Computed values

## double perovskite Y2CoRuO6
r2SCAN+U results
magnetic moment per atom: 0.00 Bohr magnetons per atom

## LiThAgP2 (space group P3m1, no. 156)
r2SCAN+rVV10 results
volume per atom: 20.5 Å^3/atom

## K2PtP2 (space group Cmcm, no. 63)
DFT-HSE06 results
computed band gap E_g: 1.31 eV

## Sc2VF9 (space group Cmmm, no. 65)
r2SCAN+U results
volume per atom: 17.1 Å^3/atom

## Y3SbSe6 (space group P21/m, no. 11)
r2SCAN+D4 results
crystallographic density D_x: 4.91 g/cm3
formation energy ΔE_cp relative to the most competing phases: 72 meV per atom

## InTeI (space group P21/c, no. 14)
rev-vdW-DF2 results
ΔE_f: -0.39 eV atom⁻¹

## CsRbZrF6 (space group P63mc)
DFT-r2SCAN results
ΔE_f: -3.67 eV atom⁻¹

## dicalcium ferrite (space group Pmc21, no. 26)
a study of an altermagnet's splitting in HSE06 (with r2SCAN's k-mesh correction) results
remark: from a coarse k-mesh
HSE06 mean altermagnetic band splitting: 0.038 eV

## AlCrO2(OH)2 (space group P3m1, no. 156)
r2SCAN+rVV10 results
highest magnetic moment on any atom: 2.34 μ_B
magnetization: 0.00 T
energy by which FM order is favored over the best competing order: -44.4 meV per magnetic atom

## gittinsite (CaZrSi2O7)
DFT-HSE06 results
ΔE_f: -3.22 eV atom⁻¹

## Pb2OF2 (space group P-3m1, no. 164)
DFT-HSE06 results
computed band gap E_g: 2.50 eV

## sodium cobalt oxide (space group Fd-3m, no. 227)
DFT-r2SCAN results
magnetic moment per atom: 0.00 Bohr magnetons per atom

## LiMoP2O7 (space group C2)
r2SCAN+U results
computed band gap E_g: 4.55 eV

## CeIr2B2C (space group I4/mmm)
DFT-PBE results
magnetic moment per atom: 0.00 Bohr magnetons per atom

## CaYbAs (space group I4/mmm, no. 139)
r2SCAN+rVV10 results
crystallographic density D_x: 6.16 g/cm3
formation energy ΔE_cp relative to the most competing phases: 103 meV per atom
cohesive energy per atom: 3.59 eV atom⁻¹
density of states at the Fermi energy: 0.85 per eV per atom

## alpha-gallium phosphate
DFT-r2SCAN results
volume per atom: 12.8 Å^3/atom
measured: volume = 12.74 Å³/atom (293 K, diffraction)